formula & symmetry & case & theory & remark & result & experiment \\
\hline
In6As5N & P31m & -2.4% biaxial strain in the (0001) plane & PBEsol & - & cell volume per atom 25 Å3/atom & - \\
tetragonal NbCo2Al & P4/mmm, no. 123 & - & SevenNet-l3i5 (machine-learned potential) & - & E_f -0.3 eV per atom & - \\
CrCl3 & - & atomically thin sheet, ε_biax = +3% in plane & MACE-MPA-0 (machine-learned potential) & without LO-TO splitting & ω_max(Γ) 334 1/cm & - \\
spinel NiCr2O4 & Fd-3m, no. 227 & -2.25% strain applied along the [001] axis & MACE-MPA-0 (machine-learned potential) & - & total energy per atom referenced to zero strain 2.892 meV per atom; σ_uniaxial (tensile > 0) -3.733 GPa & - \\
orthorhombic ZnSn & Pbca, no. 61 & - & LDA & - & cell volume per atom 22 Å3/atom & - \\
monoclinic ordered NiSi0.25Ge0.75 & Pm, no. 6 & - & r²SCAN & - & electronic DOS in a window of about ±0.2 eV centered on the Fermi energy 0.266 states/eV per atom & - \\
trigonal CoPt2Ni2Si4 & P3m1, no. 156 & - & r²SCAN & doubtful: it includes the strain energy of another functional's geometry & E_f -0.3 eV per atom & - \\
monoclinic LiAgP2S6 & C2, no. 5 & - & HSE06@PBE & - & calculated E_gap 2.3 eV & - \\
gamma-P3N5 & - & - & PBE+D3(BJ) & - & electron effective mass 0.86 m_e & - \\
tetragonal PbZnZr2O6 & P4/mmm, no. 123 & - & MACE-MPA-0 (machine-learned potential) & - & cell volume per atom 14 Å3/atom & - \\
Pd2Ni2GeSi3 & Pm & - & r²SCAN & - & shortest Ge–X distance (X in the first shell) 2.405 Å; distance from germanium to the furthest atom in its first coordination sphere 2.749 Å & - \\
MgTe & Fm-3m & at 3 GPa & LDA & - & cell volume per atom 25 Å3/atom & MgTe (P63mc) at ambient pressure: volume = 32.42 Å³/atom (diffraction) \\
hexagonal ScCrInC & P-6m2, no. 187 & using the ScNbInC cell parameters & PBEsol & - & electronic DOS in a window of about ±0.2 eV centered on the Fermi energy 0.728 states/eV per atom; spin polarisation near the Fermi level 19.70 %; maximum spin magnetic moment on a single atom 1.766 μB & - \\
CaFe2ZrO6 & R32 & - & BLYP & doubtful: it includes the strain energy of another functional's geometry & E_f -2.3 eV per atom & - \\
orthorhombic AlB3N4 & Pmm2, no. 25 & - & PBE0@PBE & - & calculated E_gap 4.7 eV & - \\
orthorhombic AlNbO4 & Cmmm, no. 65 & biaxially strained by +1% in the (001) plane & PBE & without LO-TO splitting & ω_max(Γ) 778 1/cm & - \\